wurtzite CdSe (space group P63mc) by BEEF-vdW => length of lattice vector a 4.418 Å, lattice constant c 7.222 Å [measured: a = 4.3 Å (hexagonal, point group 6mm, single crystal)]
antifluorite K2S by r²SCAN+D4 => formation enthalpy -1.3 eV per atom [measured: formation enthalpy = -380.6 kJ/mol (powder, 298.15 K, National Bureau of Standards selected value from evaluated thermochemical measurements)]
Y2Mo4O15 (space group P21/c) by PBEsol => atomic volume 16 Å³ per atom [measured: volume = 15.79 Å³/atom (293 K, diffraction)]
HfRh (space group Pm-3m) by HSEsol => length of lattice vector a 3.230 Å [measured: a = 3.227 Å (diffraction)]
zinc-blende InSb by optB88-vdW => longitudinal sound speed c_l 3.40 km/s, transverse speed of sound 1.86 km/s, Debye temperature 185 K [measured: longitudinal speed of sound = 3.59 km/s (293 K), transverse speed of sound = 1.91 km/s (293 K), Debye temperature = 200 K (calorimetric, limit at 0 K)]
SmCrO3 (space group Pnma) by vdW-DF2 (remark: 4f moments left out) => local spin moment on Cr 2.31 μ_B
antifluorite Rb2O (space group Fm-3m) by PBE0 => theoretical direct gap E_g^dir 4.04 eV
α-Cr2O3 by AM05 => aggregate shear modulus 95.2 GPa, isotropic Young's modulus 248 GPa, Poisson's ratio of a randomly oriented polycrystal 0.304, C11 290 GPa, C12 131 GPa, C13 185 GPa [measured: shear modulus = 123.2 GPa (eskolaite, single crystal, 298 K, isotropic average), Young's modulus = 283 GPa (bulk oxide), Poisson's ratio = 0.266 (isotropic average of measured elastic constants), C11 = 374 GPa (single crystal), C12 = 148 GPa (eskolaite, 298 K), C13 = 175 GPa (single crystal)]
cubic perovskite KMnF3 (space group Pm-3m) by AM05 => atomic volume 15 Å³ per atom [measured: volume = 14.68 Å³/atom (240 K, diffraction)]
spinel CdCr2S4 (space group Fd-3m) by r²SCAN+D4 => total magnetic moment per atom 0.9 Bohr magnetons per atom [measured: net moment = 0.857 μB/atom (at 2 K, by SQUID magnetometry, on a single crystal)]
HgSO4 (space group Pmn21) by LAK => theoretical electronic band gap 1.9 eV [measured: band gap = 4.13 eV (298 K, UV-Vis-NIR transmittance)]
h-TbInO3, r²SCAN-relaxed geometry by HISS (remark: 4f levels left out) => theoretical direct gap E_g^dir 4.60 eV